DFT results

alpha-Si3N4 (space group P31c), +3% biaxial strain in the (0001) plane by PBE -> strain normal to the (0001) plane -1.487 %
ordered Si0.5Ge0.5 (space group R3m), +0.5% (0001) biaxial strain by PET-MAD-S 1.6 (machine-learned potential) -> lowest optical phonon at the zone centre (negative if imaginary) 99.50 cm⁻¹
MgZnNBr (space group R3m) by LDA -> volume 14.5 Å³/atom
hafnium monocarbide (space group Fm-3m), with the lattice vectors of NbC by PBE -> density of states within about 0.2 eV of the Fermi level 0.137 states/eV per atom
lithium scandium oxide (space group P6_3/mmc) by LDA -> hole mass (harmonic mean over directions) 1.103 m_e
ordered Sb2P1.5As1.5Al (space group P3m1), under an applied pressure of 3 GPa by r²SCAN0 -> calculated band gap 0.00 eV
Ni-Pd-In compound NiPd2In (space group F-43m), under an applied pressure of 6 GPa by PBE -> volume 15.1 Å³/atom
LiFeN (lithium iron nitride) (space group P6_3mc), +0.75% [0001] uniaxial strain by PBEsol -> lowest optical phonon at the zone centre (negative if imaginary) 59.70 cm⁻¹
B1 carborundum, +2.4% [111] uniaxial strain by PET-OMat-S (machine-learned potential) (remark: without LO-TO splitting) -> top optical phonon 378 cm-1; vs observed: unstrained SiC (3-layer polytype, F-43m): highest zone-centre phonon = 795 cm⁻¹ (Raman)
Nb4CN3 (space group Amm2), Amm2-type ordering by BLYP -> density of states within about 0.4 eV of the Fermi level 0.340 states/eV per atom
Nb3N2 (niobium nitride) (space group R-3m) by PET-MAD-S 1.6 (machine-learned potential) (remark: without LO-TO splitting) -> top optical phonon 484 cm-1
niobium disulphide (space group P-3m1), +2% (0001) biaxial strain by PBE+D3(BJ) -> density of states within about 0.2 eV of the Fermi level 0.625 states/eV per atom, mean Fermi velocity 4.343 10⁵ m/s, energy relative to the unstrained cell 8.459 meV/atom, mean in-plane stress, positive in tension 3.666 GPa
Gd-Hg-Cd compound GdHgCd (space group P6_3/mmc) by MACE-MPA-0 (machine-learned potential) -> lowest optical phonon at the zone centre (negative if imaginary) 26.10 cm⁻¹
YScSi (yttrium scandium silicide) (space group I4/mmm) by PBE -> bulk modulus 74 GPa
calcium metavanadate (space group C2/m), -1% [001] uniaxial strain by PBEsol -> lattice constant a 10.35 Å, lattice constant b 3.638 Å, lattice constant c 7.089 Å, density 3.037 g/cm³, mean distance to the nearest neighbour 1.774 Å, shortest distance from O to its first shell of neighbours 1.623 Å; vs observed: CaV2O6 (C2/m): a = 10.049, b = 3.671, c = 7.033 Å (powder XRD, on the paper's own axes)
AuLi (space group P63/mmc), on the lattice of AuSn by PBE -> density of states within about 0.2 eV of the Fermi level 0.292 states/eV per atom, mean Fermi velocity 8.056 10⁵ m/s
MgGeO2 (space group P4/nmm) by vdW-DF-cx -> calculated smallest direct gap 1.085 eV
rutile germanium oxide, +1.6% (001) biaxial strain by rigid-ion Morse (force field) -> volume 9.6 Å³/atom; vs observed: unstrained GeO2 (P42/mnm): volume = 9.22 Å³/atom (diffraction)
La2FeCoO6 (space group C2/m) by PBEsol -> net moment 0.40 μB/atom
W2Rh3Co3 (space group Amm2) by SevenNet-l3i5 (machine-learned potential) -> volume 13.4 Å³/atom
GeBi2Te4, sheet, uniaxial ε = +1% along the shortest lattice translation by PW91 -> calculated smallest direct gap 1.118 eV
silver(I) sulfide (space group Cmcm), (001) biaxial strain, ε∥ = -2.4%, ε⊥ = 0 by SCAN -> calculated band gap 1.39 eV; vs observed: unstrained Ag2S (low-temperature monoclinic, P21/c): band gap = 1.0 eV (298 K)
ordered RbNaSe1.5S1.5 (space group Cm) by PET-MAD-S 1.6 (machine-learned potential) -> shear modulus (Hill average) 10.26 GPa, Young's modulus (Hill average) 26.05 GPa, Poisson's ratio (Hill average) 0.270, longitudinal speed of sound in a polycrystal 3.186 km/s, transverse speed of sound in a polycrystal 1.788 km/s, elastic Debye temperature 194.0 K
In2PAs (space group I-42d), +1.6% biaxial strain in the (100) plane by PET-MAD-S 1.6+D3(BJ) (machine-learned potential) -> energy relative to the unstrained cell 3.075 meV/atom, mean in-plane stress, positive in tension 1.141 GPa